With DFT (PBEsol), we obtain for Zr4FeN2 (Cmcm) (compare: mixture) a V_PBEsol of 14.58 Å^3/atom, an E_f (PBEsol) of -1.213 eV per atom and a maximum local magnetic moment (PBEsol) of 0.00 μB. Calculations on Li2RhGa (F-43m) (compare: elements) with DFT (PBEsol) yield a V_PBEsol of 12.93 Å^3/atom and an E_f (PBEsol) of -0.456 eV per atom. Experimentally, Li2RhGa (F-43m) has a volume of 13.72 Å³/atom (diffraction). Calculations on Ni4Al (I4/m, no. 87) (compare: mixture) with DFT (PBEsol) yield a V_PBEsol of 10.81 Å^3/atom, an E_f (PBEsol) of -0.325 eV per atom and a maximum local magnetic moment (PBEsol) of 0.00 μB. With DFT (PBEsol), we obtain for Sr2Rh12Si7 (P-6, no. 174) (compare: mixture) a V_PBEsol of 14.82 Å^3/atom and an E_f (PBEsol) of -0.865 eV per atom. With DFT (PBEsol), we obtain for ScAgSn2 (P4/mmm, no. 123) (compare: mixture) a V_PBEsol of 20.90 Å^3/atom and an E_f (PBEsol) of -0.407 eV per atom. Calculations on ScZr6N8 (Fm-3m, no. 225) (compare: mixture) with DFT (PBEsol) yield a V_PBEsol of 12.21 Å^3/atom and an E_f (PBEsol) of -1.836 eV per atom. Calculations on Ta6RhAu (Pm-3, no. 200) (compare: elements) with DFT (PBEsol) yield a V_PBEsol of 17.01 Å^3/atom and an E_f (PBEsol) of -0.208 eV per atom. Calculations on Ca3Al3N5 (P-1, no. 2) (compare: mixture) with DFT (PBEsol) yield a V_PBEsol of 13.08 Å^3/atom and an E_f (PBEsol) of -1.272 eV per atom.